In the lab, Pd (Fm-3m) shows a C44 of 71.6 GPa (single crystal, 298 K), a Poisson's ratio of 0.39 (polycrystal, 295 K), a longitudinal speed of sound of 4540 m/s (fcc, 293 K), a transverse speed of sound of 1900 m/s, or 1.9 km/s (fcc) and a Debye temperature of 270 K (resistivity, Bloch-Grüneisen fit, high-temperature value (theta/3 to theta)). WC gives face-centered cubic Pd a C44 of 81.86 GPa, a Hill-averaged Poisson ratio of 0.376, a speed of sound (longitudinal, polycrystalline) of 4.781 km/s, a polycrystalline transverse sound velocity of 2.128 km/s and an elastic Debye temperature θD of 292.0 K.
DFT (PBEsol) predicts that trigonal Te (biaxial ε∥ = -1.5%, (10-10) plane) has a lowest optical-branch frequency at the BZ center (negative for an imaginary mode) of 77.34 cm^-1.